C6H7IO3 (#1) / DFT-LDA / calculated lowest direct band-gap energy E_dir: 3.810 eV
VZr2Si2 (#127) / PET-OMAD-S (machine-learned potential) / incompressibility: 144 GPa
Ru2NiPtSi2 (P4/mmm) / DFT (r2SCAN) / volume: 12.7 A^3/atom
Pt2CoIrSc4 (#166) / DFT (PBEsol) / volume: 16.4 A^3/atom
HgAg2GeSe4 (#31), (001)-plane biaxial strain: +2% / DFT (r2SCAN) / longest Hg–neighbour distance in the first coordination sphere: 2.758 Å / perpendicular strain ε⊥ along the (001) normal: -1.646 %
ZrHf3C2Te2 (#156) / DFT (PBEsol) / formation energy from the elements: -0.95 eV/atom
L12 Cu3Pd (#221) / HSE12s / volume: 12.9 A^3/atom [experiment: volume 12.56 Å³/atom (diffraction)]
In4SnTe7 (#164) / vdW-DF2 / calculated bandgap energy: 0.00 eV
Cu2Pt3Fe2 (#12) / DFT (PBEsol) / calculated density: 14.88 g/cm^3 / mean nearest-neighbour distance: 2.559 Å / cell length a: 8.897 Å / b lattice parameter: 2.708 Å / lattice parameter c: 7.671 Å / lattice parameter β (conventional cell): 95.45 deg
Ti3Co2Si3 (Cmcm), -1.2% uniaxial strain along [010] / DFT (r2SCAN) / density of states N(E) averaged over approximately EF ± 0.4 eV: 0.741 states/eV per atom / E_strain: 1.501 meV atom⁻¹ / σ_uniaxial (tensile > 0): -2.641 GPa
Cu2InAlS2Se2 (P1), at 4.5 GPa / hybrid DFT (HSE06) / cell length a: 5.478 Å / b lattice parameter: 5.481 Å / lattice parameter c: 6.675 Å / calculated density: 4.980 g/cm^3 / mean nearest-neighbour distance: 2.306 Å / shortest Al–neighbor distance in the first coordination shell: 2.240 Å
Ni9Pt2Co (#123) / SevenNet-0 (machine-learned potential) / volume: 11.7 A^3/atom
Cu6IrNi (#123) / vdW-DF-cx / volume: 11.7 A^3/atom
Ca2GeS3 (#15) / hybrid DFT (HSE06) / calculated bandgap energy: 2.91 eV
Ga2Ru (#70) / mBEEF / calculated bandgap energy: 0.16 eV [experiment: band gap 0.42 eV (thermal gap)]
Cr4Ta3 (#139), in the Ta3Nb4 lattice / MVS / calculated bandgap energy: 0.00 eV